DFT results

r2SCAN gives the (001) Rb3AsTeS3 surface in No. 62 a surface energy of 0.21 J/m2. r2SCAN predicts that CoNi2Cu in No. 123 has a net magnetic moment of 0.81 μB/atom. r2SCAN+DMFT at 600 K with a fixed double counting predicts that TiMn2GeC in No. 63 (double counting: fixed, bands: r2scan, kelvin: 600) has a magnetic ions' share of the states at the poorer edge of the gap by DMFT, taken as 0 if there is no gap or a wide band sets it of 0.00 %. r2SCAN predicts that Sr2SbF in I-42d has a density of 4.52 g/cm³, an energy above competing phases of 247 meV/atom and a cohesive energy of 3.90 eV/atom. PBEsol predicts that Ti2MoMn in Fm-3m has a formation energy of -0.09 eV/atom. AMSET (on r2SCAN's bands) gives AgMgCdInTe4 in No. 82 (light: sun, lifetime: 1, gap: HSE06, bands: semilocal) a mobility of electrons in the cell of 470.6 cm²/(V s) and a mobility of holes in the cell of 48.7 cm²/(V s). r2SCAN+rVV10 gives Sc2SnO4 in No. 15 a formation energy of -3.15 eV/atom. r2SCAN predicts that Cu2O in No. 227 has a volume of 24.5 Å³/atom. When Cu2O (Pn-3m) is measured, the volume is 12.97 Å³/atom (diffraction). r2SCAN predicts that Mo7C2 in No. 164 has a net magnetic moment of 0.00 μB/atom. r2SCAN predicts that CrMn2Pd in I4/mmm has a net magnetic moment of 1.12 μB/atom. r2SCAN+U gives Cu5FeSc2Ga3AlO13 in No. 156 a density of 5.30 g/cm³ and an energy above competing phases of 78 meV/atom. r2SCAN+rVV10 gives Y2TaS5 in No. 2 a density of 4.61 g/cm³, an energy above competing phases of 51 meV/atom and a cohesive energy of 5.97 eV/atom. r2SCAN+rVV10 predicts that La2Co2S5 in No. 62 has a density of 5.05 g/cm³, an energy above competing phases of 62 meV/atom and a cohesive energy of 5.33 eV/atom. r2SCAN predicts that Co4Sn5 in No. 12 has a volume of 17.6 Å³/atom. r2SCAN predicts that Sc5MgSi in No. 12 has a volume of 22.6 Å³/atom. r2SCAN predicts that NaSr4Ru3O12 in No. 14 has a density of 5.73 g/cm³, an energy above competing phases of 30 meV/atom and a cohesive energy of 5.13 eV/atom. r2SCAN predicts that the (011) Ti2TcO6 surface in No. 44 has a surface energy of 0.84 J/m2. r2SCAN+rVV10 predicts that FeVS2 in No. 15 has a net magnetic moment of 0.00 μB/atom. r2SCAN+rVV10 predicts that AuTiSe3 in No. 12 (NSP calculation) has a formation energy of -0.73 eV/atom. r2SCAN predicts that RhSeF in No. 186 has a density of 6.46 g/cm³, an energy above competing phases of 5 meV/atom and a cohesive energy of 4.08 eV/atom. r2SCAN predicts that La3NiO4 in No. 164 has a formation energy of -3.08 eV/atom. r2SCAN gives YFeC in No. 131 a largest atomic moment of 2.02 μB, a magnetisation of 0.00 T, a size of the spin polarisation at Fermi level of 0.00 % and a lead of parallel spins over the best other order of -200 meV per magnetic atom. r2SCAN predicts that the (131) MnCoAl surface in No. 63 has a work function of 4.66 eV. r2SCAN gives Ba2TiSiO6 in No. 164 a volume of 13.9 Å³/atom. r2SCAN predicts that Mg2Al2O5 in No. 8 has a net magnetic moment of 0.00 μB/atom. r2SCAN predicts that NiBe2 in No. 194 has a volume of 8.3 Å³/atom. r2SCAN+rVV10 predicts that Al4As2Se3 in Pnma has a calculated least direct gap of 1.81 eV. DD-RSH-CAM gives BPS4 in P-42c a calculated band gap of 4.19 eV. In the lab, BPS4 (alloy, Ibam) shows a band gap of 3.3 eV (UV-vis-NIR spectroscopy). r2SCAN predicts that the (105) Fe5BeB2 surface in No. 140 has a surface energy of 2.93 J/m2. r2SCAN+rVV10 predicts that Se2Br in Pnma has an energy above competing phases of 17 meV/atom. r2SCAN predicts that Ca2Au2O3 in No. 63 has a volume of 16.2 Å³/atom. r2SCAN predicts that Li5CaF7 in No. 63 has a volume of 9.2 Å³/atom.